* double perovskite FeLaNaO6W: r2SCAN+U shifted to the HSE06 gap refractive index at 589 nm (along c) 2.20, refractive index at 589 nm (along a) 2.38, refractive index at 589 nm (along b) 2.39
* AsBaCr2O10 (space group P-1, #2): r2SCAN shifted to the HSE06 gap refractive index at 589 nm (at 40° from c) 1.90, refractive index at 589 nm (at 42° from a) 2.08, refractive index at 589 nm (at 39° from b) 2.11
* GdSbBr6 (space group C2): r2SCAN+rVV10 shifted to the HSE06 gap refractive index at 589 nm (perpendicular to the ab plane) 2.11, refractive index at 589 nm (along a) 2.17, refractive index at 589 nm (along b) 2.18
* Br4InK2Na (space group P2/m, #10): r2SCAN+rVV10 shifted to the HSE06 gap refractive index at 589 nm (at 8° from a) 1.88, refractive index at 589 nm (along b) 1.88, refractive index at 589 nm (nearly perpendicular to the ab plane) 1.90
* BaSeF6 (space group R-3m): r2SCAN shifted to the HSE06 gap refractive index at 589 nm (across c) 1.73, refractive index at 589 nm (along c) 1.77
* moly disulfide (space group P63/mmc, #194): r2SCAN+rVV10 shifted to the HSE06 gap refractive index at 589 nm (across c) 4.66, refractive index at 589 nm (along c) 2.87; vs experimental value: refractive index 4.07 (layered, uniaxial, at 1550 nm, in the basal plane, spectroscopic ellipsometry), refractive index 4.7 (hexagonal, at 589 nm, single value for anisotropic crystal)
* KTbTe4 (space group P4/nbm): r2SCAN+rVV10 shifted to the HSE06 gap refractive index at 589 nm (across c) 4.91, refractive index at 589 nm (along c) 2.60
* Cs2RbH3 (space group I4/mmm): r2SCAN+rVV10 shifted to the HSE06 gap refractive index at 589 nm (across c) 1.74, refractive index at 589 nm (along c) 1.73
* BaO8Si3Zn (space group P-1, #2): r2SCAN shifted to the HSE06 gap refractive index at 589 nm (at 39° from a) 1.59, refractive index at 589 nm (at 53° from c) 1.61, refractive index at 589 nm (at 15° from b) 1.61
* Cl6KLiSe (space group P312, #149): r2SCAN+rVV10 shifted to the HSE06 gap refractive index at 589 nm (across c) 2.16, refractive index at 589 nm (along c) 2.12
* Co3FeLa4O12 (space group P-1, #2): r2SCAN+U shifted to the HSE06 gap refractive index at 589 nm (at 12° from a) 2.48, refractive index at 589 nm (at 5° from b) 2.52, refractive index at 589 nm (at 12° from c) 2.62
* Cl5K3Pd (space group P4/mbm, #127): r2SCAN+rVV10 shifted to the HSE06 gap refractive index at 589 nm (across c) 1.75, refractive index at 589 nm (along c) 1.85